Calculated properties

C15H14N2O2 (space group P-1, #2) was studied in r2SCAN+rVV10, where its V/N equals 9.2 A^3/atom. Within r²SCAN, lithium bismuth indium sulfide (LiBiIn4S8) (space group R3m, #160) is found to have a V/N of 23.6 A^3/atom. Mo2Ni6Cu (space group P42/mnm) was studied in r²SCAN, where its V/N equals 11.6 A^3/atom. barium cadmium ruthenium oxide (Ba3CdRu2O9) (space group P63/mmc, #194) was studied in r²SCAN, where its V/N equals 14.6 A^3/atom. Within r²SCAN, yttrium actinium plutonium oxide (YAcPuO6) (space group P-31c, #163) is found to have a V/N of 16.6 A^3/atom. Within r²SCAN, rubidium silicide (space group I41/acd, #142) is found to have a V/N of 33.6 A^3/atom. When RbSi (P-43n) is measured, the volume is 34.66 Å³/atom (293 K, diffraction). Sr5Zn2Ga5 (space group C2/m) was studied in r²SCAN, where its V/N equals 28.2 A^3/atom. Within r²SCAN, samarium bismuth oxide (Sm3BiO7) (space group Cmcm, #63) is found to have a V/N of 14.7 A^3/atom. bismuth nickel telluride (BiNiTe) (space group Pmn21, #31) was studied in r²SCAN, where its V/N equals 23.3 A^3/atom. nickel aluminum silicide (Ni5Al3Si2) (space group Cmcm, #63) was studied in r²SCAN, where its V/N equals 12.1 A^3/atom. calcium tin sulfide (CaSnS3) (space group R-3, #148) was studied in r²SCAN, where its V/N equals 24.0 A^3/atom. CoFe2(PO4)3 (space group R-3c, #167) was studied in r2SCAN+U, where its V/N equals 11.8 A^3/atom. intermetallic Y5ZrCu4 (space group P4/mmm, #123) was studied in r²SCAN, where its V/N equals 22.1 A^3/atom. Within r²SCAN, intermetallic La4Co2Zn3 (space group P2/m, #10) is found to have a V/N of 23.6 A^3/atom. Sc2Sn (space group Pnma) was studied in r²SCAN, where its V/N equals 23.0 A^3/atom. calcium cobalt neptunium oxide (Ca2CoNpO6) (space group P21/c, #14) was studied in r2SCAN+U, where its V/N equals 12.7 A^3/atom. Within r²SCAN, magnesium rhodium selenide (MgRh2Se4) (space group Fd-3m, #227) is found to have a V/N of 21.4 A^3/atom. lithium thallium fluoride (Li4TlF7) (space group F-43m, #216) was studied in r²SCAN, where its V/N equals 13.3 A^3/atom. potassium chlorosulfate (space group Pnma, #62) was studied in r²SCAN, where its V/N equals 18.0 A^3/atom. Ce3NbO6Cl3 (space group P63/m) was studied in r2SCAN+U, where its V/N equals 15.5 A^3/atom. Fe15ZnAl4 (space group P4/mmm) was studied in r²SCAN, where its V/N equals 12.1 A^3/atom. intermetallic Ti5MoMn4 (space group P4/mmm, #123) was studied in r²SCAN, where its V/N equals 15.1 A^3/atom. C8H10CdCl2N4 (space group Pc, #7) was studied in r2SCAN+rVV10, where its V/N equals 11.2 A^3/atom. Within r2SCAN+rVV10, rubidium mercury neptunium sulfide (Rb3HgNp3S8) (space group C2/m, #12) is found to have a V/N of 29.0 A^3/atom. Within r2SCAN+U, promethium chromium tungsten oxide (PmCrWO6) (space group P-31c, #163) is found to have a V/N of 12.8 A^3/atom. Within r2SCAN+rVV10, Y4CTe3 (space group Cmmm, #65) is found to have a V/N of 25.9 A^3/atom. rubidium europium chloride (RbEuCl3) (space group R3c, #161) was studied in r2SCAN+rVV10, where its V/N equals 33.0 A^3/atom. Within r²SCAN, lead protactinium vanadium oxide (PbPaVO5) (space group C2/c, #15) is found to have a V/N of 16.2 A^3/atom. Within r2SCAN+rVV10, yttrium gallium telluride (Y6GaTe5) (space group C2/m, #12) is found to have a V/N of 28.6 A^3/atom. NpZrS4 (space group C2/m) was studied in r2SCAN+rVV10, where its V/N equals 25.1 A^3/atom. barium palladium tungsten oxide (BaPdWO6) (space group P312, #149) was studied in r²SCAN, where its V/N equals 15.2 A^3/atom. intermetallic MgPt6Ga8 (space group R-3, #148) was studied in r²SCAN, where its V/N equals 16.5 A^3/atom.